Computed values

We ran r2SCAN+rVV10 on GaNbO48Si22 (space group P1) and found that its volume is 12.5 A^3/atom.

We ran r2SCAN meta-GGA on GaN2Ti4 (space group Cmcm) and found that its volume is 12.3 A^3/atom.

We ran r2SCAN meta-GGA on HfN2Sc (space group P4/mmm) and found that its volume is 11.4 A^3/atom.

We ran r2SCAN+rVV10 on BrCu2FGa2La4Si2 (space group R3m) and found that its volume is 22.9 A^3/atom.

When O12SnV4 (space group R-3) is calculated with r2SCAN meta-GGA, the volume is 15.8 A^3/atom.

When BiPtSb (space group P213) is calculated with r2SCAN+rVV10, the volume is 24.0 A^3/atom.

We ran r2SCAN meta-GGA on SSi2Zr3 (space group Pmmn) and found that its volume is 17.7 A^3/atom.

We ran r2SCAN+rVV10 on ReSeTe (space group P-1) and found that its volume is 23.4 A^3/atom.

We ran B3LYP on Cu12O18Si5Sn (space group P1) (without spin polarization) and found that its volume is 13.9 A^3/atom.

We ran r2SCAN+rVV10 on pyrite-type N2Sn and found that its volume is 10.9 A^3/atom.

When CdHg2Se4Zn (space group I-4) is calculated with r2SCAN+rVV10, the volume is 27.0 A^3/atom.

We ran r2SCAN meta-GGA on ErRh3Si2 (space group C2/m) and found that its volume is 15.7 A^3/atom.

When ZrZnGa22As24 (space group P1) is calculated with r2SCAN meta-GGA, the volume is 23.0 A^3/atom.

When C11F24S (space group P1) is calculated with rev-vdW-DF2, the volume is 13.6 A^3/atom.

When AgZn2InS4 (space group Pc) is calculated with HSE06 hybrid DFT, the volume is 22.2 A^3/atom.

When Al16Hf16HgNi31 (space group I-4m2) is calculated with r2SCAN meta-GGA, the volume is 14.0 A^3/atom.

We ran r2SCAN meta-GGA on N10Pb6Zr15 (space group P-3m1) and found that its volume is 16.6 A^3/atom.

We ran r2SCAN meta-GGA on As4BaCs2K3Li3MgNi2S4 (space group P-1) and found that its volume is 25.3 A^3/atom.

We ran r2SCAN+rVV10 on wurtzite BP (space group P63mc) and found that its volume is 11.6 A^3/atom. Experimentally, BP (F-43m) has a volume of 11.68 Å³/atom (diffraction).

When As2O6Sr (space group P63/mcm) is calculated with r2SCAN meta-GGA, the volume is 12.4 A^3/atom.

When Sm2Ir2O7 (space group Fd-3m) is calculated with r2SCAN meta-GGA, the volume is 12.4 A^3/atom.

When SiC53 (space group F-43m) is calculated with HSE06 hybrid DFT, the volume is 5.7 A^3/atom.

We ran r2SCAN meta-GGA on Be4S3Te (space group Pmn21) and found that its volume is 16.3 A^3/atom.

We ran r2SCAN meta-GGA on Sc2AlN (space group C2/c) and found that its volume is 16.1 A^3/atom.

When MgPdTeO6 (space group P42nm) is calculated with r2SCAN meta-GGA, the volume is 10.8 A^3/atom.

We ran r2SCAN+rVV10 on Cl8Na7Tl (space group P4/mmm) and found that its volume is 23.6 A^3/atom.

When CrB-type strontium monogermanide (space group Cmcm) is calculated with r2SCAN meta-GGA, the volume is 28.8 A^3/atom. As measured, it has a volume of 28.46 Å³/atom (diffraction).

We ran r2SCAN meta-GGA on Li2Si15SnY14 (space group Pmm2) and found that its volume is 21.8 A^3/atom.

When Pb2MgTeO6 (space group R-3) is calculated with r2SCAN+rVV10, the volume is 12.6 A^3/atom. Measurements on Pb2MgTeO6 (Fm-3m) find a volume of 12.72 Å³/atom (diffraction).

When W3N4 (space group I-43d) is calculated with HSE06 hybrid DFT, the volume is 9.2 A^3/atom. Measurements on W3N4 (Pm-3m) find a volume of 10.01 Å³/atom (diffraction).

We ran r2SCAN meta-GGA on B4Mo2Ni (space group Immm) and found that its volume is 9.3 A^3/atom.

When As3Fe (space group C2/c) is calculated with r2SCAN meta-GGA, the volume is 17.2 A^3/atom.